CsLuTe2 [No. 194] by CAM-B3LYP+SOC → C33 56.09 GPa, C44 17.09 GPa, polycrystalline Poisson's ratio ν (Hill average) 0.246, polycrystalline longitudinal sound velocity 2.982 km/s, polycrystalline transverse sound velocity 1.730 km/s, Debye temperature Θ_D from the average sound velocity 168.2 K
Bi2SbGaS6 [R3m] by r2SCAN+D3(BJ) → crystal density 5.615 g/cc, avg. NN distance r_NN 2.661 Å, lattice parameter a 3.856 Å, c-axis lattice parameter 55.23 Å, mean radius of the first coordination shell around the sulfur site 2.741 Å
LiCdInSe3 [No. 8] by HSEsol → conduction-band effective mass 0.17 m_0
SnCdO2 [No. 11] by r2SCAN → lattice parameter a 5.109 Å, unit-cell parameter b 3.522 Å, c-axis lattice parameter 7.778 Å, crystal density 6.362 g/cc, avg. NN distance r_NN 2.121 Å, interaxial angle β in the conventional cell 101.1 deg
C18H10F3NO6S4 [P-1], at 2 GPa by HSE06+D3(BJ) (remark: doubtful: the cell isn't fully relaxed) → calculated bandgap energy 1.8 eV
Zr3TiSe8 [Cmmm], +3% uniaxial strain along [010] by GFN1-xTB (tight binding) → strain energy 7.478 meV/atom, uniaxial normal stress (compression negative) 3.280 GPa
nitronium nitrate (N2O5) [No. 194], at 1 GPa by G0W0+BSE (remark: doubtful: the reference from which the result counts may be unsound) → E_B of the lowest-lying direct exciton 1.819 eV
CuZrF6 [No. 14] by SevenNet-l3i5 (machine-learned potential) → formation energy per atom -2.8 eV per atom
BaSr2Mg3O6 [No. 5] by r2SCAN+D3(BJ)-ATM+SOC → directionally averaged hole effective mass (harmonic mean) 2.904 m_0
Hg3Zn3S4Se2 [No. 156], -0.75% uniaxial strain parallel to [11-20] by PBEsol → calculated bandgap energy 0.0 eV
Ni3AgSn2Sb [No. 8] by TASK → electronic DOS in a window of about ±0.2 eV centered on the Fermi energy 0.403 states/eV per atom
HgAl4As4Se [No. 160] by PET-OMAD-S+D3(BJ) (machine-learned potential) → C44 27.56 GPa, polycrystalline Poisson's ratio ν (Hill average) 0.304, polycrystalline longitudinal sound velocity 4.738 km/s, polycrystalline transverse sound velocity 2.516 km/s, Debye temperature Θ_D from the average sound velocity 293.8 K
Mg2CdZnS4 [No. 8], at 6 GPa by ωB97X → calculated minimum direct band gap 8.255 eV
CaPt2GaPb [No. 129], under biaxial strain of -2.4% in the (001) plane by r2SCAN → out-of-plane strain normal to (001) 3.180 %
VPt3Se6Te2 [No. 156], +2% uniaxial strain parallel to [11-20] by r2SCAN+D3(BJ) → spin polarization P close to the Fermi level 44.37 %, maximum atom-resolved spin moment 1.834 μ_B, strain energy -0.488 meV/atom, uniaxial normal stress (compression negative) 1.805 GPa
LaLiCdAs2 [No. 156], under biaxial strain of -1.5% in the (0001) plane by WC → directionally averaged hole effective mass (harmonic mean) 0.230 m_0
TiCo [No. 221], -1.2% uniaxial strain parallel to [111] by PBEsol → mean atomic volume 13 Å³/atom
HfScIr2 [No. 225] by r2SCAN → mean atomic volume 17 Å³/atom
Ti2Cu7 [No. 69], cell parameters taken from Ti2Co7 by r2SCAN → electronic DOS in a window of about ±0.2 eV centered on the Fermi energy 0.587 states/eV per atom, Voigt–Reuss–Hill shear modulus 55.87 GPa, VRH Young's modulus 153.5 GPa, polycrystalline Poisson's ratio ν (Hill average) 0.374, polycrystalline longitudinal sound velocity 5.773 km/s, polycrystalline transverse sound velocity 2.591 km/s
PdTe [Fm-3m], +1% biaxial strain in the (001) plane by PBEsol → mean atomic volume 21 Å³/atom [measured: unstrained PdTe (P63/mmc): volume = 21.17 Å³/atom (diffraction)]
Li2GeF6 [No. 146] by HSE06 → calculated bandgap energy 9.0 eV
SnGeSTe [No. 6], -1.5% uniaxial strain parallel to [010] by TM → directionally averaged hole effective mass (harmonic mean) 0.302 m_0
Hf3Zr2MnGaSb2 [No. 38], AFM, alternating (001) planes by HSE06 → magnetization M 0.0 μ_B/atom
Pd2Cu13 [No. 2], under biaxial strain of +1.5% in the (001) plane by HISS → calculated bandgap energy 0.0 eV